According to r2SCAN meta-GGA, Zr$_{4}$Ta$_{9}$C$_{11}$ in P$\bar{1}$ has a cell volume per atom of 12.5 Å³/atom.
At the r2SCAN meta-GGA level, hexagonal Pt2CuB in P6_3/mmc, no. 194 shows a cell volume per atom of 12.7 Å³/atom.
At the r2SCAN meta-GGA level, YCo in Pm$\bar{3}$m shows a cell volume per atom of 19.5 Å³/atom.
According to r2SCAN meta-GGA, MnFeAs in F$\bar{4}$3m has a cell volume per atom of 14.8 Å³/atom. When MnFeAs (P4/nmm) is measured, the volume is 14.00 Å³/atom (diffraction).
According to r²SCAN+rVV10, W2SeS3 in P63/mmc has a cell volume per atom of 18.8 Å³/atom.
At the r2SCAN meta-GGA level, Mn$_{10}$RhPd$_{33}$I$_{2}$ in Amm2 shows a cell volume per atom of 15.8 Å³/atom.
According to r²SCAN+U, Sc7IrMo8O32 in C2/m has a cell volume per atom of 11.5 Å³/atom.
According to r2SCAN meta-GGA, SnPO$_{4}$ in C2 has a cell volume per atom of 14.2 Å³/atom.
According to r2SCAN meta-GGA, Sr3Ta2O7 in Cmcm has a cell volume per atom of 13.9 Å³/atom.
According to r²SCAN+U, MnWO4 in P2/c has a cell volume per atom of 11.6 Å³/atom. In the lab, it shows a volume of 11.58 Å³/atom (diffraction).
According to r2SCAN meta-GGA, BaCuGe in P6$_{3}$/mmc has a cell volume per atom of 26.0 Å³/atom.
According to r2SCAN meta-GGA, Ca$_{3}$CdZnAs$_{2}$Se$_{2}$ in R3m has a cell volume per atom of 24.2 Å³/atom.